Calculated properties

Compound; Symmetry; System; Theory; Remark; Result; lab value
ordered Cd0.5Hg0.5Te; P21/c, no. 14; 2D slab, 2 layers; rVV10; -; mean electron mass 0.13 electron masses; -
ZnInPS; R3m; -; r2SCAN+D3(BJ); -; mean electron mass 0.15 electron masses; -
D019 WIr3; -; Sc incorporated on the Ir sublattice, 1 in 18; r2SCAN meta-GGA; -; density of states within about 0.4 eV of the Fermi level 0.581 states/eV per atom; -
Co2 Fe3 Ni1; P4mm, no. 99; -; GGA-PBEsol; without LO-TO splitting; top optical phonon 316 cm⁻¹; -
ordered Ga0.625Al0.375Sb; Amm2, no. 38; neutral Ga vacancy (site 2 of 3), 32-atom cell; r2SCAN+D4; -; "computed widest gap near the Fermi level 0.705 eV; computed gap between filled and empty levels 0.000 eV"; -
Ca1 Ni1 O8 Pt3; R-3m, no. 166; neutral O vacancy (next to 1 Ni and 2 Pt), 26-atom cell; r2SCAN+rVV10; -; "net spin moment of the cell 4 μB; largest spin moment on one atom 1.699 μB"; -
Al3 Ir1 Pd2 Y3; P31m, no. 157; neutral antisite Al on the Y sublattice, 27-atom cell, from the pure elements; rev-vdW-DF2; doubtful: it includes the strain energy of another functional's geometry; defect formation energy 1.10 eV; -
BaMg2Si2; I4/mmm; Al substituting for Mg, 1 in 10; OFR2; doubtful: it includes the strain energy of another functional's geometry; substitution energy 0.27 eV; -
Ga1 Mg2 Ti1; P4/mmm, no. 123; Sc incorporated on the Ti sublattice, 1 in 8; rMS-RPBEl; -; density of states within about 0.4 eV of the Fermi level 0.535 states/eV per atom; -
pyrite-type PbO2; -; (001) face, 5.4 Å film; HSE06 hybrid DFT; -; computed band gap 1.59 eV; bulk PbO2 (β, P42/mnm): optical gap = 1.7 eV
Ag2 Cd3 Mg1 Sc6; I4mm, no. 107; -; MACE-MPA-0 (machine-learned potential); -; volume 21.7 Å³ per atom; -
B1 C1 In2 Ni2 Rh4; I4/mmm, no. 139; -; HSE06 hybrid DFT; -; "transverse speed of sound in a polycrystal 2.430 km/s; elastic Debye temperature 348.2 K"; -
Cr3 Si4; I4/mmm, no. 139; -; PET-OMat-S (machine-learned potential); -; "shear modulus (Hill average) 150.9 GPa; Young's modulus (Hill average) 360.6 GPa; elastic constant C11 308.9 GPa; elastic constant C12 141.5 GPa; elastic constant C13 114.5 GPa; elastic constant C33 420.8 GPa"; -
Hf3 N8 Sc6 Ti1; Cm, no. 8; -; GGA-PBEsol; -; energy of formation -1.82 eV per atom; -
Ag1 Fe1 Sc2; P4/mmm, no. 123; -; PET-OMat-S (machine-learned potential); without LO-TO splitting; top optical phonon 278 cm⁻¹; -
C2 N3 V2 W3; P3m1, no. 156; S incorporated on the N sublattice (next to 6 W), 1 in 12; BEEF-vdW; -; density of states within about 0.4 eV of the Fermi level 0.302 states/eV per atom; -
ordered In0.25Al0.75N; R3m, no. 160; (11-20) face, 8.0 Å film; HSEsol+SOC; -; computed smallest direct gap 2.383 eV; -
delafossite PdCoO2; R-3m, no. 166; (11-20) face, 4.2 Å film; GGA-PBEsol; -; net moment 0.33 μB per atom; -
L12 Ag3In; -; Ru incorporated on the Ag sublattice, 1 in 24; GGA-PBEsol; -; density of states within about 0.4 eV of the Fermi level 0.366 states/eV per atom; -
Li1 Se2 Tl1; I-42d, no. 122; (110) face, 10.5 Å film; sX-LDA; -; computed band gap 1.73 eV; -
gamma-MnO2; C2/m, no. 12; -; GGA-PBEsol; not the ground state; volume 9.6 Å³ per atom; volume = 9.73 Å³/atom (diffraction)
Ti2ZnN MAX phase; -; Hg incorporated on the Zn sublattice, 12.5% Hg; GGA-PBEsol; -; density of states within about 0.4 eV of the Fermi level 0.537 states/eV per atom; -
Hf1 Sb1 Te1; Immm, no. 71; (100) face, 9.6 Å film; r2SCAN meta-GGA; -; work function 4.30 eV; -
B2 Cr1; P63/mmc, no. 194; neutral B vacancy (site 2 of 3), 48-atom cell, B-rich; SevenNet-0 (machine-learned potential); -; defect formation energy 0.88 eV; -
Al4P3As; Pmm2; -; HSE06 hybrid DFT; -; "lattice constant a 3.909 Å; lattice constant b 7.818 Å; lattice constant c 5.523 Å"; -
C1 Hf2 Mg1; R3m, no. 160; -; HSE06 hybrid DFT; -; computed band gap 0.00 eV; -
Al2 Cu9 Ge1; P4/mmm, no. 123; neutral antisite Ge on the Cu sublattice (site 2 of 4), 48-atom cell; r2SCAN meta-GGA; -; "mean outward shift of the defect site's first shell of neighbours 0.037 Å; largest shift of a host atom 0.093 Å"; -
Bi5 Sn2 Sr4; P-1, no. 2; -; HSE06 hybrid DFT; -; density of states within about 0.4 eV of the Fermi level 0.393 states/eV per atom; -
stannite Ag2CdSnS4; -; As incorporated on the S sublattice, 1 in 16; HSE06 hybrid DFT; -; "computed widest gap near the Fermi level 0.571 eV; computed gap between filled and empty levels 0.000 eV"; -
NiAl; I41/amd; Zn substituting for Al, 1 in 18; r2SCAN+rVV10; -; substitution energy 0.76 eV; -
Ag1 Ca3 Mg2; P4/mmm, no. 123; -; r2SCAN meta-GGA; -; "lattice constant a 3.824 Å; lattice constant c 11.91 Å"; -
ordered In3Se0.5S0.5; P2/m, no. 10; -; PET-OMat-S (machine-learned potential); -; volume 27.2 Å³ per atom; -